Simulation summary

compound & symmetry & case & functional & remark & result & measured \\
\hline
AuFrS & Cmcm & - & GGA-PBEsol & - & lowest ω$_{opt}$(Γ) (< 0 if imaginary) 23.32 cm-1 & - \\
CuAu2 & C2/m & on the lattice of PdAu2 & r²SCAN & - & density of electronic states g(E) within roughly 0.2 eV on either side of the Fermi level 0.285 states/eV per atom & - \\
rock-salt HfN & Fm-3m & - & r²SCAN & - & volume 11.6 Å3/atom & volume 11.53 Å³/atom (diffraction) \\
NaHS & P2$_1$/m & - & GGA-PBEsol & - & total (electronic + ionic) dielectric constant 8.1 & - \\
GeSiO4 & Cmmm & - & r²SCAN & without LO-TO splitting & highest Γ-point phonon frequency 906 cm-1 & - \\
Cd$_3$ZnSTe$_3$ & Cm & - & Stillinger-Weber (force field) & - & shear sound speed (polycrystalline) 2.040 km/s; Debye temperature from elastic constants 218.3 K & - \\
ordered HgS$_{0.25}$Te$_{0.75}$ & Cm & same cell size and shape as Cd$_4$STe$_3$ & TASK & - & calculated band gap 0.00 eV & - \\
V$_2$TaSiC$_4$ & P3m1 & - & GGA-PBEsol & without LO-TO splitting & highest Γ-point phonon frequency 737 cm-1 & - \\
Sr$_4$GeS$_5$ & I4/mmm & - & GGA-PBEsol & - & Debye temperature from elastic constants 336.1 K & - \\
Ba5Te3SSe & Cm & +1.8% shear strain between [001] and [010] & HSE06 & without LO-TO splitting & highest Γ-point phonon frequency 168 cm-1 & - \\
Na$_2$MnSnS$_4$ (sodium manganese tin sulfide) & No. 82 & - & HSE06 & doubtful: it relaxed to a cell whose proportions differ from the given one's by over 8% & average electron effective mass 0.40 m_0 & - \\
GaAuZr & F$\bar{4}$3m & - & r²SCAN & - & unit-cell parameter a 6.264 Å; volumetric mass density 9.673 g/cm3; mean nearest-neighbour (NN) spacing 2.712 Å; minimum distance from Au to any other atom 2.712 Å & - \\
CoAl$_3$Ca$_4$O$_{10}$ & C2 & - & r²SCAN & - & ΔH$_f$ -3.01 eV atom⁻¹ & - \\
AlZnAsSe & R3m & ε$_{biax}$ = -1.5% in the (0001) plane & r²SCAN & - & strain energy 5.144 meV per atom; mean in-plane normal stress in the tension-positive convention -2.413 GPa & - \\
Ag2Ga2S3Se & R3m & - & rVV10 & - & volume 24.6 Å3/atom & - \\
InTiLa$_2$O$_6$ & R$\bar{3}$ & - & CAM-B3LYP & - & elastic tensor component C$_{11}$ 215.8 GPa; elastic tensor component C$_{12}$ 237.8 GPa; elastic tensor component C$_{13}$ 99.31 GPa; elastic tensor component C$_{33}$ 238.5 GPa; elastic tensor component C$_{44}$ -15.29 GPa; largest on-site spin moment 0.757 Bohr magnetons & - \\
BaSnF6 & R-3m & +2% uniaxial strain along [11-20] & DD-RSH-CAM+SOC & - & calculated lowest direct bandgap 11.88 eV & - \\
Ga$_2$NAs & R3m & P = 6 GPa & r²SCAN & - & unit-cell parameter a 3.521 Å; c 17.72 Å; volumetric mass density 5.979 g/cm3; mean nearest-neighbour (NN) spacing 2.062 Å; shortest center-to-vertex distance in the As coordination polyhedron 2.300 Å; distance from As to its farthest first-shell neighbor 2.396 Å & - \\
MgZnCd2Te4 & Amm2 & - & GGA-PBEsol & - & average electron effective mass 0.09 m_0 & - \\
AlK$_2$F$_5$ & P4/mmm & - & HSE06 & - & calculated lowest direct bandgap 8.536 eV & - \\
Bi$_3$ScSe$_6$ & R3m & - & LDA & - & average electron effective mass 0.16 m_0 & - \\
Cu2GeS3 & Imm2 & - & GGA-PBEsol & - & volume 18.0 Å3/atom & - \\
In4Al3N2Sb5 & R3m & - & GGA-PBEsol & without LO-TO splitting & highest Γ-point phonon frequency 672 cm-1 & - \\
AlB2-type YSi$_2$ & - & - & HSE06 & without LO-TO splitting & highest Γ-point phonon frequency 401 cm-1 & - \\
Al$_3$PdZr$_2$ & R$\bar{3}$m & +3% uniaxial strain parallel to [1$\bar{1}$00] & EAM (force field) & doubtful: it relaxed to a cell whose proportions differ from the given one's by over 8%; without LO-TO splitting & highest Γ-point phonon frequency 381 cm-1 & - \\
PN2Cl5 & P1 & - & rev-vdW-DF2 & without LO-TO splitting & highest Γ-point phonon frequency 2329 cm-1 & - \\
SrGaP & P4/nmm & - & SevenNet-l3i5 (machine-learned potential) & - & volume 27.0 Å3/atom & - \\
KZnAuSe2 & Cmme & - & r2SCAN+D3(BJ) & - & harmonic average of the effective mass of holes over crystal directions 0.355 m_0; max. Γ phonon freq. (computed cell) 231.4 cm-1 & - \\
Ga$_4$SrBaO$_8$ & P$\bar{3}$1m & same cell size and shape as BaSrAl$_4$O$_8$ & HSE06 & - & mean nearest-neighbour (NN) spacing 1.936 Å; average Ga-site bond length (4 nearest neighbors) 1.814 Å & - \\
Pt$_3$Se$_4$Te$_2$ & C2/m & - & optB88-vdW & - & calculated band gap 0.00 eV & - \\
Na2In3Cl5 & C2/m & - & r²SCAN & - & one-third of the trace of the high-frequency dielectric tensor 4.295; long-wavelength index of refraction (isotropic average) 2.072 & - \\
YAgS2 & P3m1 & - & GGA-PBEsol & without LO-TO splitting & highest Γ-point phonon frequency 321 cm-1 & - \\